First-principles data

Task: estimate the PBEsol result for a NaCl-type DyP(100) slab.
Answer: specific surface energy 0.9 J/m^2

Task: estimate the HSE06+D3 result for GaInMgTe4 [I-4, No. 82].
Answer: calculated energy gap 2.0 eV

Q: What does r2SCAN+rVV10 give for a SnGaLiSe4(110) slab [I-4, No. 82] (remark: perhaps lowered by a distortion)?
A: The specific surface energy is 0.6 J/m^2.

Task: estimate the r2SCAN result for Ru5TaSi4 [R-3m, No. 166] (slab: large).
Answer: *H2O adsorption energy ΔE from r2SCAN -1.14 eV, *NH3 adsorption energy ΔE from r2SCAN -1.55 eV and H2O adsorption energy minus NH3 adsorption energy with the r2SCAN meta-GGA functional 0.413 eV

Q: What does r2SCAN+rVV10 give for a Ga4Sc3La2(101) slab [P21/c, No. 14]?
A: The specific surface energy is 1.4 J/m^2.

Task: estimate the PBEsol result for HgAg2Ca2 [C2/m, No. 12].
Answer: mean atomic volume 24 A^3/atom

Task: estimate the QSGW with the vertex result for zinc-blende BeS [F-43m, No. 216].
Answer: vertex-corrected QSGW band gap 4.97 eV and lowest direct QP bandgap (QSGW incl. vertex correction) 7.59 eV
Measurements on it find a band gap of 5.5 eV.

Q: What does r2SCAN+rVV10 give for a Sn2AgTe3(103) slab [Immm, No. 71]?
A: The vacuum work function is 4.7 eV.

Task: estimate the r2SCAN result for V6Ga2C4S [P3m1] (no spin).
Answer: mean atomic volume 11 A^3/atom

Q: What does r2SCAN give for InCaBr3 [Cmcm, No. 63]?
A: The net magnetic moment μ is 0.0 Bohr magnetons per atom.

Task: estimate the the study of a defect (r2SCAN, against HSE06's band edges) result for the As_Zr defect in TaZrN3 [Pnma, No. 62].
Answer: E_form (mid-gap Fermi level, growth conditions favoring the defect) 4.11 eV and defect formation energy at mid-gap on the lowest-energy site under the most favorable growth conditions 4.11 eV

Task: estimate the r2SCAN result for In2Y [I41/amd, No. 141].
Answer: theoretical density 6.94 g/cm3, signed distance to the hull of all other phases (positive above) 26 meV atom⁻¹, cohesive energy (E_coh) 3.54 eV atom⁻¹ and density of states at the Fermi energy 0.58 per eV per atom

Q: What does r2SCAN give for BiAlB2O6 [R-3, No. 148]?
A: The self-trapping energy of the hole polaron is 0.461 eV and the self-trapped hole level depth is 1.37 eV.

Task: estimate the HSE06 result for anatase (TiO2).
Answer: mean atomic volume 11 A^3/atom
In the lab, it shows a volume of 12.01 Å³/atom (diffraction).

Task: estimate the r2SCANh result for Be16PbSi15As16P16 [P1].
Answer: calculated energy gap 1.7 eV

Q: What does RPBE give for a Zr5BN4(001) slab [I4/m, No. 87] (remark: on (001), next to B and Zr)?
A: The DFT-RPBE H2 dissociation barrier starting from the gas-phase molecule is 0.33 eV, the RPBE transition-state energy for H2 dissociation is 0.33 eV and the dissociative chemisorption energy of H2 with fragments on neighbouring sites at the RPBE level is -0.03 eV.